Computed values

formula, space group, case, theory, remark, result, measured
monoclinic Mo2VS6, #12, -, r²SCAN+rVV10, -, atomic volume 18 Å^3/atom, -
gahnite (zinc aluminate), -, -, MACE-MPA-0 (machine-learned potential), -, atomic volume 10 Å^3/atom, volume = 9.44 Å³/atom (diffraction)
PbZn6S7, R3m, -, hybrid DFT (HSE06), -, "calculated direct gap E_g,dir 1.755 eV", -
stannic sulfide, -, 2D sheet, DFT (PBEsol), -, IP 6.7 eV, -
monoclinic C28H10F8Te4, #14, -, r²SCAN+D3(BJ)+SOC, -, atomic volume 12 Å^3/atom, -
BeMnSe2, I-42d, -, RS-DDH, -, absorption edge at α = 10 μm⁻¹ 3.598 eV; reflectance R at λ = 589 nm 18.86 %; real refractive index (589 nm) 2.535; extinction coefficient k at 589 nm 0.000; real refractive index (193 nm) 2.520; extinction coefficient k at 193 nm 1.244, -
monoclinic ScBi3Fe2O9, #12, -, HISS, -, net magnetic moment μ 0.7 μB/atom, -
tetragonal Zn5STe4, #82, -, optPBE-vdW, -, atomic volume 28 Å^3/atom, -
tetragonal Zr4AgIn3, #123, -, DFT (PBEsol), -, atomic volume 21 Å^3/atom, -
rhombohedral Mg2ScNi9, #166, (0001) in-plane biaxial strain of +2%, DFT (r2SCAN), -, strain perpendicular to the (0001) plane -1.254 %, -
orthorhombic Sr2CaSe3, #63, -, hybrid DFT (HSE06), -, a-axis lattice constant 12.74 Å; lattice parameter b 7.356 Å; lattice parameter c 7.555 Å; crystallographic density D_x 4.241 g/cm³; mean NN distance 3.064 Å; distance from selenium to the closest atom in its first coordination shell 3.030 Å, -
orthorhombic SrCaY4O8, #38, (001) in-plane biaxial strain of -1.2%, DD-r²SCANH, -, "calculated direct gap E_g,dir 5.719 eV", -
trigonal In5GaSb5As, #156, -, PET-OMAD-S+D3(BJ) (machine-learned potential), -, atomic volume 31 Å^3/atom, -
rhombohedral Ba3ZnS4, #167, -, DFT (r2SCAN), -, E_f -2.1 eV per atom, -
tetragonal La4GeTeSe2, #139, -, DFT (PBEsol), -, crystallographic density D_x 6.474 g/cm³; mean NN distance 3.041 Å; a-axis lattice constant 6.164 Å; lattice parameter c 12.34 Å; average Ge-site bond length (6 nearest neighbors) 3.045 Å, -
orthorhombic LaCoIrAsP, #21, -, DFT (PBEsol), without LO-TO splitting, highest optical phonon frequency at Γ 402 cm⁻¹, -
rhombohedral Ti3Mo2, #166, -, MACE-MPA-0 (machine-learned potential), -, atomic volume 16 Å^3/atom, -
triclinic C20H14N2O8, #2, -, HSE06+D3(BJ), -, calculated bandgap 2.2 eV, -
cubic metallic silver, #223, -, rMS-RPBEl, -, atomic volume 18 Å^3/atom, Ag (Fm-3m): volume = 17.06 Å³/atom (diffraction)
Lu2NiIrAl4, Amm2, +3% biaxial strain in the (010) plane, vdW-DF, -, density of states within about 0.2 eV of the Fermi energy 0.504 states/eV per atom, -
Lu, P63/mmc, +0.75% uniaxial strain along [11-20], hybrid DFT (HSE06), without LO-TO splitting, highest optical phonon frequency at Γ 124 cm⁻¹, -
monoclinic scandium pyrosilicate, #14, -, MACE-MPA-0 (machine-learned potential), -, E_f -3.3 eV per atom, -
monoclinic SrCaP4O8, #8, -, r²SCAN+D3(BJ), -, average P-site bond length (4 nearest neighbors) 1.851 Å, -
MnNiV2O7, C2, -3% uniaxial strain along [001], DFT (PBEsol), not the ground state, atomic volume 12 Å^3/atom, -
tetragonal LiLa2AgO2Se2, #115, -, EV93, -, directionally averaged hole effective mass (harmonic mean) 0.623 m0, -
trigonal AgCu8, #162, -, EAM (force field), -, lowest optical phonon frequency at Γ (imaginary shown as negative) 56.76 cm⁻¹, -
orthorhombic Ni5Al6, #71, (001) in-plane biaxial strain of -1%, vdW-DF-cx, -, density of states within about 0.4 eV of the Fermi energy 0.400 states/eV per atom, -
rhombohedral TaMo3O8, #148, -, DFT (PBEsol), -, lowest optical phonon frequency at Γ (imaginary shown as negative) -42.51 cm⁻¹, -
orthorhombic CaPb2Te3, #71, -, hybrid DFT (HSE06), -, calculated bandgap 1.6 eV, -
Rb2KHoF6, I4/m, -, SevenNet-l3i5 (machine-learned potential), -, E_f -3.4 eV per atom, -
rhombohedral Hg2Mg3SSe4, #160, -, hybrid DFT (HSE06), -, crystallographic density D_x 5.088 g/cm³; mean NN distance 2.564 Å; a-axis lattice constant 4.241 Å; lattice parameter c 51.66 Å; average Mg-site bond length (4 nearest neighbors) 2.571 Å, -
C22F14, C2/m, -, rVV10, -, atomic volume 12 Å^3/atom, volume = 12.50 Å³/atom (diffraction)